First-principles data

Q: What does rVV10 give for olivine cadmium orthogermanate?
A: The cell length a is 11.317 Å, the b lattice parameter is 6.689 Å and the c is 5.306 Å.
In the lab, it shows a = 11.12, b = 6.57, c = 5.19 Å (diffraction, on the paper's own axes).

Q: What does RPBE give for alpha-beryllium sulphate?
A: The heat of formation is -1.66 eV per atom.
As measured, it has a formation enthalpy of -288.05 kcal/mol, or -2.0818 eV/atom (α, 298 K).

Task: estimate the B3LYP result for rock salt barium monoxide [Fm-3m] (remark: without LO-TO splitting).
Answer: maximum zone-center phonon frequency (no LO-TO splitting) 99 cm-1
Experiment gives it a highest zone-centre phonon of 146 cm⁻¹ (infrared TO mode).

Q: What does B3LYP give for magnesite (MgCO3) [R-3c]?
A: The cell length a is 4.657 Å and the c is 15.174 Å.
In experiments on it, a = 4.633, c = 15.016 Å (magnesite).

Task: estimate the mBJ result for trigonal Cs3Bi2I6Cl3 [P-3m1] (geometry optimized at the r²SCAN+rVV10 level).
Answer: calculated smallest direct gap 2.62 eV
Experiment gives it a band gap of 2.07 eV.

Task: estimate the LDA result for cubic ZrTe3O8 [Ia-3].
Answer: electronic part of the relative permittivity (εel) 5.20

Task: estimate the r2SCAN+D3 result for filled skutterudite CeRu4Sb12.
Answer: heat of formation -0.41 eV per atom

Task: estimate the GGA-PBEsol result for B2 cesium iodide.
Answer: bulk elastic modulus 13 GPa
Experimentally, it has a bulk modulus of 12.2 GPa.

Task: estimate the r2SCAN+rVV10 result for La2Zr2O7 [Fd-3m].
Answer: elastic stiffness c33 286 GPa, elastic stiffness c44 94.9 GPa and elastic stiffness c66 94.9 GPa

Q: What does PBE0 give for orthorhombic molybdenum tribromide (MoBr3) [Pmmn]?
A: The heat of formation is -0.85 eV per atom.
In the lab, MoBr3 (phase not stated) shows a formation enthalpy of -283.7 kJ/mol (298.15 K, equilibrium measurements).

Task: estimate the OFR2 result for cubic CeRu4P12 [Im-3].
Answer: cell length a 8.043 Å
As measured, it has a = 8.038 Å (X-ray diffraction).

Q: What does revPBE+D3 give for tetragonal CeRu2Si2 [I4/mmm] (remark: in its own antiferromagnetic order)?
A: The magnetic moment is 0.00 μB per atom.

Q: What does r2SCAN+rVV10 give for fergusonite lanthanum niobate [C2/c]?
A: The average volume per atom is 13.8 Å3/atom.
When it is measured, the volume is 13.95 Å³/atom (diffraction).

Q: What does PET-OMATPES (a learned potential that was trained on r2SCAN), at its own relaxed structure and not DFT's give for C14 HfMn2?
A: The heat of formation is -0.15 eV per atom.
When HfMn2 (P63/mmc) is measured, the formation enthalpy is -60.9 kJ/mol (powder, high-temperature direct synthesis calorimetry).

Q: What does PBE0 give for B1 rubidium fluoride (structure relaxed at the r²SCAN level)?
A: The calculated electronic band gap is 8.41 eV.
Experiment gives it a band gap of 10.35 eV (NaCl structure).

Q: What does an optimally tuned hybrid with spin-orbit coupling give for gallium(III) arsenide (GaAs) (structure relaxed at the r²SCAN level)?
A: The calculated electronic band gap is 1.25 eV.
Experimentally, GaAs (F-43m) has a band gap of 1.4 eV (300 K).